* hexagonal InCl3 (P63/mmc): HSE06+D3 volume 29 Å³/atom
* orthorhombic Al10Fe2Y (Cmcm): r2SCAN lowest optical vibration 107 cm⁻¹, highest vibration at Γ, without the longitudinal shift 433 cm⁻¹, root-mean-square frequency of the vibrations 270 cm⁻¹
* hexagonal LiIO3: r2SCAN (remark: without LO-TO splitting) top optical phonon 816 cm-1; vs experiment: highest zone-centre phonon 848 cm⁻¹ (single crystal, E1 polar mode, Raman)
* CsIn(CO3)2 (R-3): HSE06 volume 15 Å³/atom
* BiVS2 (P63/mmc): r2SCAN density 6.43 g/cm³, cohesive energy 4.01 eV/atom, states at Fermi level 0.162 per eV per atom
* Ba2SrUO6 (R-3): PBEsol net moment 0.0 μB/atom
* trigonal Al2GaPt2 (P-3m1): rev-vdW-DF2 net moment 0.0 μB/atom
* tetragonal CdCs2O2 (I4/mmm): HSE06 calculated least direct gap 3.12 eV, density 4.71 g/cm³, energy above competing phases 17 meV/atom
* Li2Sc3O5 (C2/m): r2SCAN least plasma energy over polarisations 2.29 eV, share of sunlight that a flat surface absorbs 63 %, transmittance of daylight through a film 200 nm thick 13 %
* SrCd3 (Cmcm): r2SCAN share of sunlight that a flat surface absorbs 34 %, plasmonic quality −ε1/ε2 at 532 nm 0.47, reflectance at 532 nm 61 %, transmittance of daylight through a film 10 nm thick 25 %, contrast of the reflectance between polarisations at 532 nm 16 points
* tetragonal CuLiTe (P4/nmm): r2SCAN+rVV10 volume 19 Å³/atom
* hexagonal Co3Ti3B2P (P-62m): r2SCAN energy above competing phases 77 meV/atom, states at Fermi level 0.30 per eV per atom
* orthorhombic RbIBr2 (Pnma): r2SCAN+rVV10 change of the mean refractive index with pressure 83.77 10⁻³ per GPa, largest stress-optic coefficient 77.2 per TPa, largest acousto-optic figure of merit for longitudinal sound 311.7 10⁻¹⁵ s³/kg, largest Brillouin figure n⁷p²/ρv 3240.3 10⁻⁹ m² s/kg
* tetragonal InPt5Ge (P4/mmm): r2SCAN phonon-limited resistivity at 300 K along the best direction in r2SCAN 15.38 μΩ cm
* orthorhombic SiS2 (Ibam): r2SCAN+D3 volume 24 Å³/atom; vs experiment: volume 24.65 Å³/atom (diffraction)
* monoclinic VNaO3 (Pc): a fit to the RPA's screening (on r2SCAN's bands) inverse range of the screening 1.33 Å⁻¹
* orthorhombic Sn3NiAc (Cmmm): r2SCAN mean absorption of a small sphere in water from 700 to 1350 nm 4.8 μm² per μm³, mean absorption of a small sphere in water from 400 to 700 nm 14.6 μm² per μm³
* tetragonal InKRb2F6: r2SCAN electronic permittivity 2.03, lowest optical vibration at Γ -14 cm⁻¹, highest vibration at Γ, with the longitudinal shift 499 cm⁻¹
* orthorhombic PbCl2: r2SCAN+rVV10 static permittivity 32; vs experiment: static permittivity 33.5 (293 K, at 500 kHz)
* orthorhombic SnLuGe (Cmcm): PBEsol resistivity at 300 K of a square wire 8 nm wide 21.7 μΩ cm
* cubic RuZrLiH6 (F-43m): r2SCAN highest vibration at Γ, without the longitudinal shift 1802 cm⁻¹, lowest optical vibration 153 cm⁻¹, frequency of H in step with its own copies 1076 cm⁻¹
* rhombohedral Nb3Hf2 (R-3m), wavelength: 633, thickness: 10: PBE least plasma energy over polarisations 4.45 eV, reflectance at 633 nm 53 %, plasmonic quality −ε1/ε2 at 633 nm 0.25, lightness L* 77, redness a* 0.00, yellowness b* -1
* hexagonal KGeAs (P63mc): r2SCAN cooling rate of a hot electron by polar phonons 0.160 eV/ps, time between a hot electron's emissions of polar phonons 69.7 fs, mass of a hot electron 0.131 mₑ, cooling rate of a hot hole by polar phonons 0.304 eV/ps, time between a hot hole's emissions of polar phonons 36.7 fs, mass of a hot hole 0.486 mₑ
* rhombohedral ThB2C (R-3m): r2SCAN energy of formation -0.6 eV/atom
* monoclinic HfSc2Se4 (P2/c): r2SCAN+rVV10 net moment 0.0 μB/atom
* orthorhombic YSiB3O8 (P212121): LDA calculated least direct gap 5.56 eV
* YCoC2 (Amm2): r2SCAN+rVV10 density 6.03 g/cm³, energy above competing phases -64 meV/atom, cohesive energy 6.59 eV/atom, states at Fermi level 0.35 per eV per atom
* NaGaGe2O6 (C2/c): r2SCAN density 4.87 g/cm³, energy above competing phases -6 meV/atom, cohesive energy 4.82 eV/atom
* KI (Fm-3m): DD-r2SCANH with spin-orbit coupling calculated band gap 6.3 eV; vs experiment: band gap 6.2 eV (rocksalt)
* AgInS2 (R-3m): r2SCAN+rVV10 (remark: without LO-TO splitting) top optical phonon 284 cm-1
* NbVO5 (P4/n): r2SCAN calculated band gap 2.2 eV
* BaSb2S4 (C2/m): r2SCAN+rVV10 with independent particles and HSE06's gap, at long wavelengths long-wave birefringence by independent particles 0.436, long-wave refractive index by independent particles 3.12